Calculated properties

Calculations on Cd3Zn2Se2Te3 (space group Cm) with r2SCAN yield an a-axis lattice constant of 7.601 Å, a cell length b of 4.389 Å and a length of lattice vector c of 18.12 Å.
With r2SCAN, we obtain for an indium atom occupying a silver lattice site in Ag2Cu3Al8 (space group Cmmm) (site fraction 1/4) an a-axis lattice constant of 8.232 Å, a cell length b of 12.73 Å, a length of lattice vector c of 4.116 Å, an average nearest-neighbor distance at the 8-coordinate dopant site of 2.746 Å and a change in average atomic volume of 3.089 %.
Calculations on Fe5Co3Ni2 (space group C2/m) with r2SCAN yield an a-axis lattice constant of 11.78 Å, a cell length b of 4.053 Å, a length of lattice vector c of 4.916 Å, a density of 8.342 g cm⁻³, an average nearest-neighbor distance ⟨d_NN⟩ of 2.406 Å and a ∠(a, c) of the conventional cell of 103.6 degrees.
Calculations on a vanadium atom occupying a titanium lattice site (site 4 of 4) in Magnéli phase Ti4O7 (site fraction 1/16) with r2SCAN yield an a-axis lattice constant of 5.597 Å, a cell length b of 6.890 Å and a length of lattice vector c of 7.102 Å.
Calculations on a copper atom occupying a platinum lattice site in La3Pt2Zn4 (space group C2/m) (site fraction 1/6) with r2SCAN yield an a-axis lattice constant of 11.15 Å, a cell length b of 4.443 Å, a length of lattice vector c of 8.625 Å, an average nearest-neighbor distance at the 3-coordinate dopant site of 2.519 Å and a change in average atomic volume of -0.235 %.
Calculations on Nb substituting for Ti (site 2 of 3) in MgTi5Ni6 (space group C2/m) (1 in 10) with r2SCAN yield an a-axis lattice constant of 7.321 Å, a cell length b of 12.70 Å, a length of lattice vector c of 4.226 Å, an average nearest-neighbor distance at the 8-coordinate dopant site of 2.752 Å and a change in average atomic volume of -0.825 %.
With r2SCAN, we obtain for N substituting for Te in Cu2AlTeSe2 (space group Cm) (1 in 6) an a-axis lattice constant of 6.786 Å, a cell length b of 11.73 Å, a length of lattice vector c of 6.577 Å, an average nearest-neighbor distance at the 4-coordinate dopant site of 1.927 Å and a change in average atomic volume of -4.952 %.
With PBEsol, we obtain for Mg3HfCo8 (space group P3m1) an a-axis lattice constant of 4.752 Å and a length of lattice vector c of 7.791 Å.
With r2SCAN, we obtain for a gallium atom occupying an arsenic lattice site (site 2 of 2) in Sc8As3Se4 (space group C2/m) (site fraction 1/6) an a-axis lattice constant of 10.83 Å, a cell length b of 10.84 Å, a length of lattice vector c of 7.654 Å, an average nearest-neighbor distance at the 6-coordinate dopant site of 2.692 Å and a change in average atomic volume of 0.307 %.
Calculations on O substituting for F in LiWF6 (space group Fm-3m) (1 in 24) with PBEsol yield an a-axis lattice constant of 7.827 Å, an average nearest-neighbor distance at the 2-coordinate dopant site of 1.923 Å and a change in average atomic volume of -0.056 %.
With r2SCAN, we obtain for ScAuSnS2Se (space group Cmcm) an a-axis lattice constant of 3.887 Å, a cell length b of 14.21 Å and a length of lattice vector c of 10.22 Å.
Calculations on a (11-20) film of BaAlSnH (about 11 Å thick (on the ordered crystal's own axes)) with PBEsol yield an a-axis lattice constant of 5.166 Å, a cell length b of 7.917 Å and a vertical distance between the top and bottom atoms of 11.42 Å.
Calculations on Y2PdGe2 (space group P4/mbm) with r2SCAN yield an a-axis lattice constant of 6.873 Å, a length of lattice vector c of 4.367 Å, a density of 6.915 g cm⁻³, an average nearest-neighbor distance ⟨d_NN⟩ of 2.733 Å and a minimum distance between any two atoms of 2.622 Å.
With r2SCAN, we obtain for an iron atom occupying a ruthenium lattice site in Sr3Ru2O7 (space group Ccce) (site fraction 1/8) an a-axis lattice constant of 5.529 Å, a cell length b of 20.56 Å, a length of lattice vector c of 5.529 Å, an average nearest-neighbor distance at the 6-coordinate dopant site of 1.991 Å and a change in average atomic volume of -0.150 %.
Calculations on Nb substituting for Ti in TiTaWAl (space group F-43m) (1 in 8) with r2SCAN yield an a-axis lattice constant of 6.405 Å, an average nearest-neighbor distance at the 8-coordinate dopant site of 2.786 Å and a change in average atomic volume of 0.407 %.
Calculations on montroydite (HgO) (space group Pnma) with r²SCAN+D3(BJ) yield an a-axis lattice constant of 6.640 Å, a cell length b of 5.531 Å and a length of lattice vector c of 3.540 Å. In the lab, HgO (Pnma) shows a = 6.612, b = 5.52, c = 3.521 Å (on the paper's own axes).
Calculations on an iridium atom occupying a cobalt lattice site in Co2FeSi (space group Fm-3m) (site fraction 1/16) with r2SCAN yield an a-axis lattice constant of 5.631 Å, an average nearest-neighbor distance at the 8-coordinate dopant site of 2.496 Å and a change in average atomic volume of 1.680 %.
Calculations on substitutional scandium in hcp Y (site fraction 1/36) with r2SCAN yield an a-axis lattice constant of 3.675 Å, a length of lattice vector c of 5.674 Å, an average nearest-neighbor distance at the 12-coordinate dopant site of 3.571 Å and a change in average atomic volume of -0.758 %.
With r2SCAN, we obtain for a lithium atom occupying a palladium lattice site in RhPdAgIn (space group F-43m) (site fraction 1/8) an a-axis lattice constant of 6.384 Å, an average nearest-neighbor distance at the 8-coordinate dopant site of 2.751 Å and a change in average atomic volume of -0.116 %.
Calculations on Te substituting for Se (site 3 of 5) in Cd3Hg2Se5 (space group Cm) (1 in 15) with r2SCAN yield an a-axis lattice constant of 14.48 Å, a cell length b of 4.375 Å, a length of lattice vector c of 10.70 Å, an average nearest-neighbor distance at the 4-coordinate dopant site of 2.807 Å and a change in average atomic volume of 1.330 %.
Calculations on Cu substituting for Mg in MgTi2O4 (space group I41/amd) (1 in 4) with r2SCAN (remark: doubtful: the cells may differ in a second way, such as a distortion that only some of them made, so their differences needn't come from the stated change) yield an a-axis lattice constant of 5.958 Å, a length of lattice vector c of 8.470 Å, an average nearest-neighbor distance at the 4-coordinate dopant site of 2.012 Å and a change in average atomic volume of -0.486 %.
With r2SCAN, we obtain for Au7Ag2 (space group P-31m) an a-axis lattice constant of 5.017 Å, a length of lattice vector c of 7.215 Å, a density of 16.83 g cm⁻³, an average nearest-neighbor distance ⟨d_NN⟩ of 2.896 Å and a minimum distance between any two atoms of 2.896 Å.
Calculations on a palladium atom occupying a platinum lattice site (next to 10 Pt and 2 Sc) in ScPt7 (space group Fm-3m) (site fraction 1/28) with r2SCAN yield an a-axis lattice constant of 7.921 Å, an average nearest-neighbor distance at the 12-coordinate dopant site of 2.797 Å and a change in average atomic volume of -0.089 %.
Calculations on MgLa4Ag2Cu (space group C2/m) with r2SCAN yield an a-axis lattice constant of 9.376 Å, a cell length b of 5.401 Å, a length of lattice vector c of 9.276 Å, a density of 6.456 g cm⁻³, an average nearest-neighbor distance ⟨d_NN⟩ of 3.147 Å and a mean nearest-neighbour (NN) distance of copper for a coordination number of 8 of 3.173 Å.